Calculated properties

1. monoclinic Al3In3P4As2 (Cm, no. 8), +1.6% biaxial strain in the (010) plane: DFT (PBEsol) maximum first-shell bond length around phosphorus 2.600 Å, relative change in the (010) interplanar spacing -1.080 %
2. MgZn2O3 (Cm): DFT (PBE) electron effective mass m* 0.22 m_e
3. MgZn3O4 (P3m1), -2% uniaxial strain along [0001]: DFT (PBE) (remark: doubtful) static dielectric constant κ 9.1
4. Ta3W2C5 (I4/mmm), at 2 GPa: PET-OMAD-S (machine-learned potential) average volume per atom 10.6 Å³/atom
5. monoclinic AgLiN2O4 (Cm, no. 8): DFT (PBE) average of the 6 shortest interatomic distances from the Li site 2.236 Å
6. HgSnTeSe, 2D sheet, +0.75% uniaxial strain in its plane, at right angles to a shortest lattice vector: DFT (PBE) (remark: doubtful) E_vac − EF 4.63 eV
7. orthorhombic SnGeSSe (Pmc21, no. 26), +0.5% uniaxial strain along [001]: rev-vdW-DF2 energy relative to the unstrained structure 0.075 meV per atom, stress along the uniaxial loading direction (positive for tension) 0.290 GPa
8. Mn2ZnS3 (Immm), +4.5% uniaxial strain along [001]: MACE-MPA-0 (machine-learned potential) (remark: not the ground state) energy relative to the unstrained structure 8.188 meV per atom, stress along the uniaxial loading direction (positive for tension) 3.332 GPa
9. tetragonal ordered InSb0.5As0.5 (P-4m2, no. 115), +1% biaxial strain in the (001) plane: DFT (LDA) average volume per atom 30.9 Å³/atom
10. sulvanite NbCu3S4: DFT (PBE) average volume per atom 21.4 Å³/atom [experiment: volume 20.80 Å³/atom (294 K, diffraction)]
11. hexagonal lanthanum platinum zinc germanide La2PtZnGe2 (P-6m2, no. 187): DFT (PBEsol) DOS within ~0.2 eV of EF 0.615 states/eV per atom
12. AuSn8Sb (C222), +3% biaxial strain in the (100) plane: PET-OMAD-S (machine-learned potential) average volume per atom 27.2 Å³/atom
13. BaMg4La (F-43m): DFT (PBE) (remark: doubtful: it includes the strain energy of another functional's geometry) formation enthalpy -0.10 eV per atom
14. monoclinic ordered Ge0.25Si0.75O2 (C2, no. 5): PBE0@PBE theoretical Eg^dir 7.715 eV
15. trigonal AgCuSnBi intermetallic (P3m1, no. 156): rSCAN (remark: doubtful) average band velocity magnitude at EF 8.945 10⁵ m/s
16. wurtzite MgTe (P63mc), -3% biaxial strain in the (0001) plane: DFT (PBE) energy relative to the unstrained structure 12.29 meV per atom, half-trace of the in-plane stress tensor (compression negative) -1.926 GPa
17. triclinic K4TeO5 (P-1, no. 2): SevenNet-0 (machine-learned potential) bulk elastic modulus 34 GPa
18. Co3Ni3Cu2 (Pmm2): PET-OMat-S (machine-learned potential) average volume per atom 11.1 Å³/atom
19. orthorhombic Al4InAs4Sb (Imm2, no. 44), +1.2% uniaxial strain along [100]: DFT (LDA) directional harmonic mean hole mass ⟨1/mh*⟩⁻¹ 0.184 m_e, energy relative to the unstrained structure 1.010 meV per atom, stress along the uniaxial loading direction (positive for tension) 1.108 GPa
20. rhombohedral sodium titanium molybdenum oxide Na2TiMoO6 (R3, no. 146), +3% biaxial strain in the (0001) plane: HSEsol theoretical band gap 3.30 eV
21. rhombohedral copper gallium fluoride CuGaF4 (R-3m, no. 166): DFT (PBEsol) (remark: doubtful) DOS within ~0.2 eV of EF 0.302 states/eV per atom
22. orthorhombic ordered Sn0.5Si0.5O2 (C2221, no. 20): DFT (PBE) D_calc 3.344 g/cc, avg. NN distance rNN 1.693 Å, unit-cell parameter a 7.430 Å, cell parameter along the b axis 7.442 Å, c lattice constant 7.572 Å, average of the 4 shortest interatomic distances from the Sn site 1.957 Å
23. TaWMo2Se8 (Pmm2), +2.25% biaxial strain in the (010) plane: GFN1-xTB (tight binding) DOS within ~0.4 eV of EF 0.304 states/eV per atom, energy relative to the unstrained structure 10.20 meV per atom, half-trace of the in-plane stress tensor (compression negative) 3.611 GPa
24. trigonal tungsten molybdenum chromium nitride W2MoCrN4 (P-3m1, no. 164): DFT (LDA) (remark: doubtful) formation enthalpy -1.01 eV per atom